First-principles data

NiCuAl3 in Imm2 | PET-OMat-S (machine-learned potential) (remark: doubtful: it relaxed to a cell whose proportions differ from the given one's by over 8%) | shear modulus (Hill average) 40.03 GPa | Young's modulus (Hill average) 108.2 GPa | Poisson's ratio (Hill average) 0.351 | longitudinal speed of sound in a polycrystal 5.880 km/s | transverse speed of sound in a polycrystal 2.816 km/s | elastic Debye temperature 397.2 K
Ta15Ru in Pm-3m | PET-OMAD-S (machine-learned potential) | formation energy -0.07 eV/atom
tetragonal Cd4ZnS5 in I-4m2 | AM05 (remark: doubtful: it includes the strain energy of another functional's geometry) | formation energy -0.60 eV/atom
orthorhombic FeC4O4 in Ibam, -1% strain applied along the [100] axis | r2SCAN+rVV10 | lattice constant a 6.548 Å | lattice constant b 13.64 Å | lattice constant c 5.428 Å | density 2.300 g/cm³ | mean distance to the nearest neighbour 1.222 Å | shortest distance from O to its first shell of neighbours 1.151 Å
InGeS3 in P-31m | r2SCAN+rVV10 | mean electron effective mass 0.20 m_e
tetragonal SrNi2P2 in I4/mmm, (110)-plane biaxial strain: +2.4% | DFT (r2SCAN) | strain normal to the (110) plane -2.104 %
monoclinic Cd3Zn3SSe5 in Cm | DFT (PBEsol) | mean electron effective mass 0.08 m_e
rhombohedral Cr2Hf2C3 in R3m, (10-10)-plane biaxial strain: +1% | DFT (r2SCAN) | strain normal to the (10-10) plane -0.807 %
trigonal ZnPbSeTe in P3m1, at the lattice parameters of ZnHgSeTe | PBE0 | theoretical band gap 1.31 eV
CsMg4SbBi2 in P4/mmm | DFT-LDA | elastic Debye temperature 197.4 K
ZrGeO4 in C2/m | DFT (r2SCAN) | volume 13.0 Å³/atom; vs experiment: ZrGeO4 (I41/a): volume = 10.41 Å³/atom (diffraction)
orthorhombic RaSr2PdO5 in Immm | PET-MAD-S 1.6 (machine-learned potential) | volume 15.6 Å³/atom
beta-PbO2 in P42/mnm, +1% biaxial strain in the (001) plane | DFT (PBEsol) | energy relative to the unstrained cell 1.050 meV/atom | mean in-plane stress, positive in tension 1.441 GPa
tetragonal Sr2HFBr2 in P-4m2, at the lattice parameters of Ba2HFBr2 | DFT (PBEsol) (remark: doubtful) | hole mass (harmonic mean over directions) 1.267 m_e
CoAgSn6 in R-3 | BEEF-vdW | formation energy 0.10 eV/atom
hexagonal PuGe2 in P6/mmm | DFT (PBEsol) (remark: not the ground state) | volume 20.2 Å³/atom; vs experiment: PuGe2 (I41/amd): volume = 19.36 Å³/atom (diffraction)
Sc3Ti3P2As3Sb in Cm | hybrid DFT (HSE06) | volume 18.6 Å³/atom
Cd2Sn2SeS3 in I4/mmm | rSCAN (remark: doubtful: it includes the strain energy of another functional's geometry) | formation energy -0.52 eV/atom
triclinic CH3N3O2Se in P-1, (010)-plane biaxial strain: -0.8% | PET-MAD-S 1.6+D3(BJ) (machine-learned potential) | volume 11.6 Å³/atom
cubic Cs2LiYI6 in Fm-3m | HSE12s | theoretical smallest direct gap 4.066 eV
tetragonal Zr2TaSb in P4/mmm | SOGGA | volume 20.3 Å³/atom
rhombohedral BeCd6S7 in R3 | optPBE-vdW | mean electron effective mass 0.15 m_e
tetragonal AgCu3Zn4 in P4/mmm, -0.75% strain applied along the [001] axis | PET-OMat-S (machine-learned potential) | volume 13.8 Å³/atom
tetragonal SnMoO4 in I41md | mBEEF | density of states within about 0.4 eV of the Fermi level 0.151 states/eV per atom | spin polarisation near the Fermi level 99.92 % | largest spin moment on one atom 1.815 μB